{"formula": "Mn2TaTi3", "sg": "P4/mmm, #123", "xc": "r²SCAN", "real part ε1 of the complex permittivity for 633 nm light": 4.2, "ε2 at 633 nm": 22}
{"formula": "C19H15ClN2O", "sg": "P-1", "xc": "r²SCAN+rVV10", "distance between the nearest hydrogen and nitrogen atoms [Å]": 1.01, "distance between the nearest hydrogen and oxygen atoms [Å]": 1.05, "distance between the nearest carbon and hydrogen atoms [Å]": 1.08, "distance between the nearest carbon and nitrogen atoms [Å]": 1.30, "distance between the nearest carbon and oxygen atoms [Å]": 1.34, "C–C nearest-neighbor distance [Å]": 1.38}
{"formula": "ordered Mg0.5Hg0.5Br", "sg": "R-3m, #166", "xc": "r²SCAN+rVV10", "conduction-band effective mass parallel to the ab plane [mₑ]": 0.22, "me*[001] [mₑ]": 2.9}
{"formula": "O12ScSr4V3", "sg": "I4/mmm, #139", "xc": "r²SCAN+U", "bulk modulus B [GPa]": 177}
{"formula": "Ho2InNi2", "sg": "Cmmm, #65", "xc": "r²SCAN", "Ni–Ni nearest-neighbor distance [Å]": 2.40, "distance between the nearest holmium and nickel atoms [Å]": 2.78, "distance between the nearest nickel and indium atoms [Å]": 2.82}
{"formula": "TiNb4C4", "sg": "I4/m", "xc": "r²SCAN", "magnetic moment [μB/atom]": 0.00}
{"formula": "CoNi2Ta", "sg": "I4/mmm, #139", "xc": "r²SCAN", "atomic volume [Å³ per atom]": 12.1}
{"formula": "BaCuNiSb2", "sg": "I-4m2, #119", "xc": "r²SCAN", "wavelength of the dip in R(λ) [nm]": 440, "reflectivity at the dip [%]": 35}
{"formula": "Al10MgO16", "sg": "R3m, #160", "xc": "GW (G0W0 from r²SCAN)", "Z_VBM": 0.81, "CBM quasiparticle weight Z": 0.86}
{"formula": "AgZnZr2", "sg": "P4mm, #99", "xc": "r²SCAN", "4d-projected local density of states at the Fermi level per eV per zirconium atom": 0.62, "4d-projected local density of states at the Fermi level per eV per silver atom": 0.036, "3d-projected local density of states at the Fermi level per eV per zinc atom": 0.008}
{"formula": "Mg2Rh3Te", "sg": "P-3m1, #164", "xc": "r²SCAN", "magnetic moment [μB/atom]": 0.16}
{"formula": "Hf6O", "sg": "P-31m, #162", "xc": "r²SCAN", "5d-projected local density of states at the Fermi level per eV per hafnium atom": 0.46, "2p-projected local density of states at the Fermi level per eV per oxygen atom": 0.021}
{"formula": "CoGa5Sc", "sg": "P4/mmm, #123", "xc": "r²SCAN", "reflectance at 450 nm [%]": 59, "reflectance at 550 nm [%]": 54, "reflectance at 633 nm [%]": 51, "reflectance at 650 nm [%]": 51}
{"formula": "Sr2PdNpO6", "sg": "C2/m", "xc": "HSE", "computed band gap Eg [eV]": 2.58}
{"formula": "Ca2MgRh4Sb3", "sg": "P-4m2, #115", "case": "Sb-121 Moessbauer spectrometry", "xc": "r²SCAN", "average Mössbauer isomer shift (IS) referenced to InSb [mm/s]": 2.12}
{"formula": "C", "sg": "Fd-3m, #227", "xc": "r²SCAN", "bulk modulus B [GPa]": 451, "observed": "bulk modulus 443 GPa (diamond)"}